Calculated properties

triclinic GdLu2ScO6 (P-1)
functional: DFT-PBE
volume: 14.1 Å³ per atom

orthorhombic LaOS (Cmce)
functional: DFT (r2SCAN)
volume: 19.6 Å³ per atom
measured: volume 19.43 Å³/atom (diffraction)

CaCl2 (Fm-3m)
functional: hybrid DFT (HSE06)
volume: 25.3 Å³ per atom
measured: CaCl2 (Pnnm): volume 28.09 Å³/atom (diffraction)

orthorhombic YMnPd (Imma)
functional: DFT (r2SCAN)
volume: 19.1 Å³ per atom

SrLaVO4 (I4mm)
functional: DFT (r2SCAN)
volume: 13.4 Å³ per atom

Li2NiF4 (Imma)
functional: DFT (r2SCAN)
volume: 10.1 Å³ per atom

Sr2NiRhO6 (Fm-3m)
functional: DFT (r2SCAN)
volume: 11.9 Å³ per atom

BaMg2 (Fd-3m)
functional: DFT (r2SCAN)
volume: 34.3 Å³ per atom
measured: BaMg2 (P63/mmc): volume 34.04 Å³/atom (293 K, diffraction)

MgAu2RhO4 (P2/m)
functional: DFT-PBEsol
volume: 12.1 Å³ per atom

hexagonal Ba5PtGa5 (P-6m2)
functional: DFT (r2SCAN)
volume: 29.4 Å³ per atom

CsRuSiO5 (P4/nmm)
functional: DFT (r2SCAN)
volume: 19.2 Å³ per atom

hexagonal lithium potassium molybdate (P6_3)
functional: DFT (r2SCAN)
volume: 16.5 Å³ per atom

RbTl4F5 (I4/m)
functional: r²SCAN+rVV10
volume: 21.2 Å³ per atom

CsBaBr3 (P21/m)
functional: HSEsol
volume: 43.8 Å³ per atom

orthorhombic Li2FeO3 (Fdd2)
functional: hybrid DFT (HSE06)
volume: 8.5 Å³ per atom

tetragonal Mg2Nb (P4/nmm)
functional: DFT (r2SCAN)
volume: 20.9 Å³ per atom